DFT results

| crystal | symmetry | experimental value | functional | lattice constant a [Å] | lattice constant b [Å] | lattice constant c [Å] | density [g/cm³] | mean distance to the nearest neighbour [Å] | shortest distance from Cu to its first shell of neighbours [Å] |
|---|---|---|---|---|---|---|---|---|---|
| Cu2GeTe3 | Imm2, no. 44 | a = 4.212 Å (X-ray powder diffraction, on the paper's own axes); Cu2GeTe3 (tetragonal): density = 5.95 g/cm³ (experimental, not X-ray) | r2SCAN meta-GGA | 4.288 | 12.65 | 5.933 | 6.013 | 2.566 | 2.554 |